DFT results

PET-OMat-S+D3(BJ) (machine-learned potential) run on zinc-blende GaAs (F-43m), +3.6% uniaxial strain along [111] finished: mean atomic volume = 23.5 Å³/atom [experiment: unstrained GaAs (F-43m): volume = 22.59 Å³/atom (diffraction)]
r2SCAN run on CsRbCaCl4 (I4mm, no. 107), +1.2% biaxial strain in the (001) plane finished: mean atomic volume = 35.3 Å³/atom
SevenNet-l3i5 (machine-learned potential) run on L12 CrNi3 (Pm-3m, no. 221), +1% uniaxial strain along [001] finished: mean atomic volume = 11.1 Å³/atom
HSE06 run on ordered In0.25Al0.75As0.25Sb0.75 (Cm, no. 8), +3% biaxial strain in the (001) plane finished: mean atomic volume = 29.9 Å³/atom